Calculated properties

compound	symmetry	case	experiment	functional	remark	result
SnSi2Ge3	I-4m2	-	-	SevenNet-0 (machine-learned potential)	-	Hill-averaged shear modulus GH 18.92 GPa; Young's modulus (Voigt–Reuss–Hill average) 51.14 GPa; c11 83.45 GPa; c12 42.28 GPa; c13 45.53 GPa; c33 84.02 GPa
ordered HgSe0.5Te0.5	P3m1	(11-20) face, 9.1 Å thin film	-	hybrid DFT (HSE06)	-	electron affinity (EA) 4.5 eV
InGa2SbAs2	P3m1	-	-	SevenNet-0 (machine-learned potential)	-	volume 28 Å³/atom
Cu2O	Pn-3m	-	a = 4.27 Å	DFT (PBE)	-	cell length a 4.295 Å
ordered AlAs0.5P0.5	Pmc2_1	(010) face, 6.8 Å thin film	-	DFT (PBE)	-	electron affinity (EA) 3.9 eV
La2AgCuSe4	Pma2	-	-	hybrid DFT (HSE06)	-	calculated VBM–CBM gap 1.8 eV
B4 MgSe	-	(10-10) face, 7.3 Å thin film	-	HSE06@PBE	-	electron affinity (EA) 3.2 eV
TaW3S4Se4	P3m1	neutral S vacancy (site 3 of 4), 36-atom cell	-	PBE+D3(BJ)	-	mean radial displacement of the defect's first coordination shell (positive outward) -0.025 Å; maximum host-atom displacement 0.028 Å
CrCl3	-	sheet	-	SevenNet-l3i5 (machine-learned potential)	-	ΔHf -1.2 eV atom⁻¹
LiCaAlF6	P312	(11-20) face, 5.0 Å thin film	bulk LiCaAlF6 (P-31c): band gap = 12.65 eV (single crystal, synchrotron VUV reflection and luminescence excitation spectra)	PBE+D3	-	calculated VBM–CBM gap 6.2 eV
PdPtTe2	C2/m	(001) face, 13.6 Å thin film	-	DFT (PBEsol)	-	DOS within ~0.2 eV of EF 0.635 states/eV per atom
LiAgF2	P6_3/mmc	(11-20) face, 5.9 Å thin film	-	DFT (PBEsol)	-	mean nearest-neighbour distance 2.000 Å; film thickness (nucleus to nucleus) 4.493 Å; shortest interatomic distance 1.882 Å
bridgmanite (MgSiO3)	Pnma	(001) surface, 7.1 Å film	-	DFT-LDA	-	surface formation energy 1.8 J m⁻²
beta-ZrNCl	-	freestanding sheet, 2-layer	-	PET-OMAD-S+D3(BJ) (machine-learned potential)	-	cleavage energy 0.5 J m⁻²
Ti2TaVSi4	Pmm2	neutral vacancy on the tantalum sublattice (v_Ta), 32 atoms per supercell	-	DFT (PBE)	-	DOS within ~0.4 eV of EF 0.622 states/eV per atom
GeSiN2O	Cc	(010) face, 8.6 Å thin film	-	HSE06@PBE	-	calculated lowest direct bandgap 3.644 eV
Zr2Pt3S3Se7	P3m1	neutral vacancy on the platinum sublattice (VPt) (site 1 of 3), pure-element reservoirs, 45-atom supercell	-	PET-OMat-S (machine-learned potential)	doubtful: it includes the strain energy of another functional's geometry	E_f 3.8 eV
Ga4Te2SeS	Pm	sheet, 1 layer	-	HSE06@PBE	-	calculated lowest direct bandgap 2.114 eV
ZrCuSiAs	P4/nmm	(100) face, 5.5 Å thin film	-	PET-OMat-S (machine-learned potential)	-	surface formation energy 1.6 J m⁻²
CoNiGeSi	Pmc2_1	-	-	PET-OMat-S (machine-learned potential)	-	Hill-averaged shear modulus GH 69.42 GPa; Young's modulus (Voigt–Reuss–Hill average) 182.1 GPa; Poisson's ratio νH in the Hill approximation 0.311; vL (polycrystal) 5.959 km/s; transverse sound velocity vt of the polycrystalline aggregate 3.118 km/s; elastic-constant Debye temperature TD 445.1 K
Sr2HfO4	Pbam	(010) face, 5.2 Å thin film	-	DFT (PBE)	-	surface formation energy 1.1 J m⁻²
NbWMo2Te8	P-6m2	-	-	rVV10	-	DOS within ~0.4 eV of EF 0.286 states/eV per atom
Si2CGe	R3m	carbon-site boron (BC) (site 2 of 2), 1 in every 8 substituted	-	DFT-LDA	doubtful: it includes the strain energy of another functional's geometry	ΔE_sub -0.9 eV
C2Si	P3m1	(11-20) surface, 8.8 Å film	-	PW91	doubtful: the gap is so narrow that the bands may be crossed or inverted	calculated lowest direct bandgap 0.207 eV
rutile GeO2	P4_2/mnm	(101) face, 4.8 Å thin film	bulk GeO2 (rutile, P42/mnm): band gap = 4.68 eV (10 K, optical absorption)	HSE06@PBE	-	calculated lowest direct bandgap 5.278 eV
4H-CdI2	P6_3mc	freestanding sheet, thickness 1 layer	-	DFT-LDA	-	cleavage energy 0.1 J m⁻²
LaPd2Sb2	P4/nmm	(100) face, 6.9 Å thin film	-	DFT (PBE)	-	WF 4.0 eV
matlockite-type BaFCl	-	chlorine-site tellurium (TeCl), 1 in every 8 substituted	-	DFT (PBE)	-	cell length a 4.488 Å; c-axis length 7.449 Å; mean dopant–neighbour distance over the 9 closest atoms 3.440 Å; volume change per atom 3.463 %
TaVN2	P-6m2	neutral vacancy on the tantalum sublattice (v_Ta), 36 atoms per supercell	-	DFT (PBEsol)	-	mean radial displacement of the defect's first coordination shell (positive outward) 0.091 Å; maximum host-atom displacement 0.131 Å
In2GaAsSb2	P3m1	(11-20) face, 6.7 Å thin film	-	DFT (PBE)	-	calculated lowest direct bandgap 0.670 eV
ScTaC2	R-3m	tantalum-site tungsten (WTa), 1 in every 7 substituted	-	PBE+SOC	-	DOS within ~0.4 eV of EF 0.173 states/eV per atom
InBP2	R3m	(11-20) face, 7.3 Å thin film	-	optB88-vdW	-	valence band maximum below the vacuum level 5.2 eV